Computed values

r2SCAN predicts that CoAg (P21/m) has a D(E) averaged from about 0.2 eV below to about 0.2 eV above E_F of 0.548 states/eV per atom, a mean Fermi speed of 4.271 10⁵ m/s, a spin polarization around the Fermi energy of -53.75 %, a polycrystalline shear modulus in the Voigt-Reuss-Hill approximation of 38.47 GPa, a Young's modulus (Voigt–Reuss–Hill average) of 104.9 GPa and a largest atomic spin magnetic moment of 2.051 μ_B.
PBEsol predicts that FePt2Ag (P4/mmm) has a heat of formation of -0.1 eV per atom.
PET-OMat-S (machine-learned potential) predicts that CuGaO2 (Pna21) (-1.6% uniaxial strain along [001]) has an elastic strain energy of 1.317 meV/atom and a uniaxial stress (tension positive) of -2.114 GPa.
HSE12s+SOC gives molybdenum monocarbide (MoC) (P63/mmc) (lattice parameters set to MoN values) a calculated electronic band gap of 0.0 eV. Experimentally, unstrained MoC (phase not stated) has a band gap of 0 eV (a metal, no gap).
r2SCAN gives TiRhCoPb (F-43m) (remark: not the ground state) a heat of formation of -0.3 eV per atom.
HSE06 predicts that Sc5SiTe4 (I4/m) has a heat of formation of -1.2 eV per atom.
r2SCAN predicts that Sn2Cd2SeTe3 (Cmmm) (lattice parameters set to Sn2Ge2SeTe3 values) has a calculated electronic band gap of 0.0 eV.
r2SCAN gives Ba2YTaO6 (P4/mmm) a ρ_calc of 6.972 g/cm^3, a mean NN distance of 2.217 angstrom, a cell length a of 4.236 angstrom, a cell parameter along the c axis of 8.501 angstrom and a mean bond length between the Y site and its 6 nearest neighbours of 2.188 angstrom.
rev-vdW-DF2 predicts that Re5S2Se4Te4 (P3m1) has a calculated electronic band gap of 0.0 eV.
r2SCAN gives Ga2Al4Sb3As3 (Cm) a volume of 26 Å³ per atom.
PET-OMat-S (machine-learned potential) predicts that MgBiF6 (R-3m) (at 8 GPa) has a volume of 12 Å³ per atom.
PET-MAD-S 1.6 (machine-learned potential) gives sodium hydroselenide (NaHSe) (P21/m) a polycrystalline shear modulus in the Voigt-Reuss-Hill approximation of 9.89 GPa, a Young's modulus (Voigt–Reuss–Hill average) of 25.44 GPa, a ν (Hill average) of 0.286, an aggregate compressional wave velocity V_P of 3.337 km s⁻¹, a v_t (polycrystal) of 1.827 km s⁻¹ and a Debye temperature Θ_D from the average sound velocity of 226.3 K.
MS2 gives Mn2Ge (P63/mmc) ((0001)-plane biaxial strain: +2.25%, cell clamped out of plane) a net spin moment of 1.3 μ_B/atom.
r2SCAN+D3(BJ) predicts that ZrGeO4 (P4/nbm) (+2% biaxial strain in the (001) plane) has a volume of 11 Å³ per atom. As measured, unstrained ZrGeO4 (I41/a) has a volume of 10.41 Å³/atom (diffraction).
PBEsol+SOC predicts that UGa3 (P4/mmm) (remark: not the ground state) has a D(E) averaged from about 0.4 eV below to about 0.4 eV above E_F of 1.558 states/eV per atom, a largest atomic spin magnetic moment of 1.239 μ_B and a maximum absolute local orbital moment of 1.425 μ_B. Experimentally, UGa3 (Cu3Au type, Pm-3m) has an ordered moment of 0.72 μB (for U, 4.2 K, neutron diffraction).
MACE-MPA-0 (machine-learned potential) gives SrB2PbO6 (R-3) a volume of 13 Å³ per atom.